| formula | space group | system | functional | remark | result | expt. |
|---|---|---|---|---|---|---|
| fct CoPt | - | at 6 gigapascals | GGA-PBEsol | - | computed VBM–CBM gap 0.0 eV | CoPt (phase not stated) at ambient pressure: band gap 0 eV (metallic, no gap) |
| cochromite (CoCr2O4) | - | - | MACE-MPA-0 (machine-learned potential) | - | V/N 11 Å^3/atom | volume 10.34 Å³/atom (diffraction) |
| LaFeO3 | R-3c | at 8 GPa | SCAN | - | net spin moment 0.7 μB/atom | LaFeO3 (orthorhombic perovskite, Pnma) at ambient pressure: saturation moment per atom 0.0088 μB (single crystal, in a saturating field, weak ferromagnetic moment of canted antiferromagnet, bulk) |
| monoclinic BaO3Se | P2_1/m | - | PET-OMat-S (machine-learned potential) | - | V/N 19 Å^3/atom | - |
| rhombohedral C5Si3W2 | R3m | - | PET-OMAD-S (machine-learned potential) | - | arithmetic mean of the Voigt and Reuss shear moduli 96.15 GPa; VRH-averaged elastic modulus E 253.1 GPa; elastic stiffness coefficient c11 370.2 GPa; elastic stiffness coefficient c12 139.9 GPa; elastic stiffness coefficient c13 142.5 GPa; elastic stiffness coefficient c33 492.6 GPa | - |
| trigonal GaIn3Se3Te | P3m1 | ε_[11-20] = +2%, uniaxial | MACE-MPA-0+D3(BJ) (machine-learned potential) | - | strain energy per atom 1.987 meV per atom; axial stress under uniaxial loading (tensile positive) 1.047 GPa | - |
| trigonal C2SiZr | P3m1 | - | r²SCAN | doubtful: it includes the strain energy of another functional's geometry | heat of formation -0.2 eV per atom | - |
| body-centered cubic Na | - | - | GGA-PBEsol | - | elastic stiffness coefficient c44 6.26 GPa; Poisson's ratio ν_H in the Hill approximation 0.343 | C44 4.26 GPa (bcc, single crystal), Poisson's ratio 0.315 |
| tetragonal GeO8Sn3 | I-42m | - | PET-MAD-S 1.6 (machine-learned potential) | - | V/N 11 Å^3/atom | - |
| HfZrNbN3 | I4mm | -0.8% biaxial strain in the (001) plane | GGA-PBE | - | lattice parameter a 3.167 Å; c lattice constant 13.67 Å; crystal density 9.799 g/cm^3; average nearest-neighbor distance ⟨d_NN⟩ 2.211 Å; min. N–1NN distance 2.157 Å; longest N–neighbour distance in the first coordination sphere 2.400 Å | - |
| AuCu3-type Pd3Sc | - | - | GGA-PBE | - | lattice parameter a 4.009 Å; crystal density 9.389 g/cm^3; average nearest-neighbor distance ⟨d_NN⟩ 2.835 Å | a = 3.958 Å (diffraction) |
| InSe | - | isolated sheet, in-plane ε_xx = ε_yy = +1% | CHGNet 0.3.0 (machine-learned potential) | - | strain energy per atom 0.618 meV per atom; mean normal membrane stress (tension positive) 0.242 N/m | - |
| hawleyite (CdS) | - | -1.5% equibiaxial strain in (110) | GGA-PBE | - | V/N 25 Å^3/atom | unstrained CdS (F-43m): volume 24.81 Å³/atom (diffraction) |
| YSc2GaN4 | R-3m | - | MACE-MPA-0 (machine-learned potential) | - | heat of formation -1.4 eV per atom | - |
| tetragonal MgO2Zn | P4/mmm | ε_[100] = +1%, uniaxial | HSE | - | computed VBM–CBM gap 3.6 eV | Mg0.5Zn0.5O (alloy): band gap 4.5 eV (film, metastable solid solution) |
| tetragonal AlO3Sc | I4/mcm | - | r²SCAN | doubtful | direction-averaged hole mass m_h (harmonic mean) 1.125 m_0 | - |